When GeH3Cl (Cmc2_1) is calculated with PET-OMAD-S+D3(BJ) (machine-learned potential) (remark: without LO-TO splitting), the highest-frequency Γ mode without LO–TO splitting is 2116 cm^-1. In the lab, IrTaSi (Pnma) shows a volume of 14.64 Å³/atom (diffraction). We ran r²SCAN+SOC on IrTaSi (Pnma) and found that its V/N is 15 Å3/atom.